According to LDA, Pb2OF5 [C2/m] (lattice parameters set to Sn2OF5 values) has a mean electron mass of 0.66 electron masses.
At the PBEsol level, TiNbO4 [I-4m2] (+1.6% (001) biaxial strain) shows a density of states within about 0.2 eV of the Fermi level of 0.596 states/eV per atom, a spin polarisation near the Fermi level of 59.80 % and a largest spin moment on one atom of 0.327 μB.
At the PW91 level, titanium orthosilicate (TiSiO4) [Cmmm] shows a hole mass (harmonic mean over directions) of 1.907 m_e.
According to PBE+D3(BJ), TaW2MoS8 [Pmm2] (shear strain of +6.75% between the [100] and [001] directions) has a density of states within about 0.4 eV of the Fermi level of 0.223 states/eV per atom, an energy relative to the unstrained cell of 22.02 meV/atom and a shear stress of 5.914 GPa.
At the PBE level, HfZr3O8 [I-42m] (+1.6% (110) biaxial strain) shows a mean electron mass of 1.00 electron masses.
At the PET-OMAD-S (machine-learned potential) level, TaVN2 [P-6] (+1.5% [1-100] uniaxial strain) shows a volume of 10 Å³ per atom.
At the PBE level, rubidium auride (RbAu) [Pm-3m] (+2.25% biaxial strain parallel to (001), zero out-of-plane strain) shows an energy relative to the unstrained cell of 3.000 meV/atom and a mean in-plane stress, positive in tension of 0.590 GPa.
Experimentally, ZnSnO3 (R-3) has a band gap of 3.7 eV (powder, optical absorption). At the LAK level, zinc tin trioxide (ZnSnO3) [R32] shows a computed smallest direct gap of 2.136 eV.
According to PBE, Sr2HfZrO6 [Amm2] has a lowest optical phonon at the zone centre (negative if imaginary) of 15.13 cm⁻¹, a mean electronic relative permittivity of 4.442 and a long-wavelength refractive index (mean over directions) of 2.108.
At the PBE level, CaBe2Ge2-type LaNi2As2 shows a largest spin moment on one atom of 0.000 μB.
At the PBEsol level, Sr2HfNbO6 [P4/mmm] shows an energy of formation of -3.1 eV per atom.
According to r²SCAN, Ag3In3Bi2 [Pm] (at 6 GPa) has a longest distance from Ag to its first shell of neighbours of 3.261 Å and a change in volume of -9.481 %.
According to PBEsol, TiVO4 [Cmmm] (-0.8% biaxial strain in the (100) plane) has a longest distance from V to its first shell of neighbours of 1.936 Å and a strain normal to the (100) plane of 0.292 %.
Experimentally, CdS (F-43m) has a volume of 24.81 Å³/atom (diffraction). According to SevenNet-0+D3(BJ) (machine-learned potential), CdS [P63mc] has a volume of 25 Å³ per atom.
At the PET-OMat-S (machine-learned potential) level, Lu2AlAs3 [P-6m2] shows an energy of formation of -0.9 eV per atom.
At the PBE+D3(BJ) level, SnSSe [P-3m1] shows a lowest optical phonon at the zone centre (negative if imaginary) of 28.11 cm⁻¹.
According to PBE, PbGeSi4N8 [I-4] has a mean electron mass of 0.36 electron masses.
Experiment gives ReO3 (Pm-3m) a shear modulus of 110.4 GPa (cubic, 300 K, Hill average from single-crystal elastic constants, ultrasonic pulse), a C11 of 570 GPa (ReO3 type, single crystal, 303 K, free vibration resonance), a C12 of 7 GPa (ReO3 type, single crystal, 303 K, free vibration resonance) and a C44 of 68 GPa (ReO3 type, single crystal, 303 K, free vibration resonance). At the r2SCAN+SOC level, cubic rhenium(VI) oxide shows a mean Fermi velocity of 8.675 10⁵ m/s, a shear modulus (Hill average) of 137.6 GPa, a Young's modulus (Hill average) of 351.9 GPa, an elastic constant C11 of 674.9 GPa, an elastic constant C12 of 60.11 GPa and an elastic constant C44 of 74.86 GPa.
According to PBE, Ba2TmCoTe5 [Cmc21] has a volume of 35 Å³ per atom.
Experiment gives NaTaO3 (Pm-3m) a volume of 12.15 Å³/atom (diffraction). According to r2SCAN+D3(BJ)-ATM+SOC, cubic NaTaO3 [Pm-3m] has a volume of 12 Å³ per atom.
At the PBEsol+U level, BaPbTi2O6 [Amm2] (at a pressure of 3 GPa) shows a mean electron mass of 0.74 electron masses.
According to LDA, Cu2ZrP2 [P-3m1] (-2.4% [0001] uniaxial strain) has a volume of 15 Å³ per atom.
At the PET-OMat-S (machine-learned potential) level, a free-standing 2D crystal of Zr2Se3S shows an energy of formation of -1.4 eV per atom.
At the PBEsol level, HfCoNi2Si4 [Pm] (at 5 GPa) shows a longest distance from Si to its first shell of neighbours of 2.798 Å and a change in volume of -3.056 %.
According to LDA, MgTiAgTl [F-43m] (on the lattice of MgHfAgTl) has a net moment of 0.0 μB per atom.
At the PBEsol level, Ca2LaGeP [P4mm] shows an energy of formation of -0.5 eV per atom.
At the PBEsol level, wurtzite SiGe [P63mc] (-0.75% [1-100] uniaxial strain) (remark: doubtful: the gap is so narrow that the bands may be inverted) shows a mean electron mass of 0.27 electron masses.
In the lab, unstrained InAs (sphalerite, F-43m) shows a density of 5.71 g/cm³. In the lab, unstrained InAs (wurtzite, P63mc) shows a = 4.274 Å. According to PBE, wurtzite indium monoarsenide [P63mc] (-1.5% (0001) biaxial strain) has a lattice constant a of 4.291 Å, a lattice constant c of 7.214 Å, a density of 5.477 g/cm³, a mean distance to the nearest neighbour of 2.647 Å, a shortest distance from In to its first shell of neighbours of 2.647 Å and a longest distance from In to its first shell of neighbours of 2.674 Å.
According to PBE, Pt3PdSi4 [Pmc21] has a density of states within about 0.4 eV of the Fermi level of 0.251 states/eV per atom.
At the PBE level, PdPtGe [Pm] shows a computed band gap of 0.0 eV.
At the rigid-ion Morse (force field) level, tin(IV) oxide (SnO2) [P42/nmc] shows a lowest optical phonon at the zone centre (negative if imaginary) of 76.73 cm⁻¹.
At the PBEsol level, MnFeCo6Si8 [R3] shows a lattice constant a of 6.233 Å, a lattice constant c of 15.24 Å, a density of 6.693 g/cm³ and a mean distance to the nearest neighbour of 2.284 Å.